C28H30O2S2 [P-1, triclinic] by DD-r²SCANH -> calculated bandgap 2.77 eV
nickel sulfide Ni4S [P-42_1c, tetragonal] by r²SCAN -> V/N 10.9 Å3/atom
MoNbSeTe3 [P-6m2, hexagonal] by rev-vdW-DF2 -> V/N 24.6 Å3/atom
intermetallic Ta5Ag3 [Cmm2, orthorhombic] by GGA-PBEsol -> V/N 17.3 Å3/atom
intermetallic Sc4TiMnNi6 [P-3m1, trigonal] by PET-OMat-S (machine-learned potential) -> enthalpy of formation -0.43 eV per atom
CdGePSb [Pc], P1 order with 50% unlike pairs by MACE-MPA-0+D3(BJ) (machine-learned potential) -> polycrystalline shear wave velocity 1.424 km s⁻¹, elastic-constant Debye temperature T_D 161.4 K
ordered ScAs0.5Sb0.5 [R-3m, rhombohedral] by PET-OMAD-S (machine-learned potential) -> V/N 22.0 Å3/atom
HoSCl [Pmmn, orthorhombic] by rev-vdW-DF2 -> V/N 26.2 Å3/atom
C6H5N3OTe [P2_1, monoclinic], at 6 GPa by rVV10 -> hole effective mass m_h* harmonically averaged over directions 1.996 mₑ
SiO2 [P6_322, hexagonal] by DSH -> calculated direct band gap 10.62 eV, 50th-percentile optical transition energy 19.35 eV [experimental value: SiO2 (P42/mnm): optical gap = 8.75 eV (single crystal, 290 K, optical absorption threshold)]
C4H7BrINTe2 [Cc] by HSE06 -> ρ 2.987 g/cm3, average distance from each atom to its closest neighbor 1.472 angstrom, lattice constant a 18.56 angstrom, length of lattice vector b 6.529 angstrom, unit-cell edge length c 13.31 angstrom, β (conventional cell) 132.9 deg
Co4NiCu5 [Cm] by PET-OMat-S (machine-learned potential) -> enthalpy of formation 0.13 eV per atom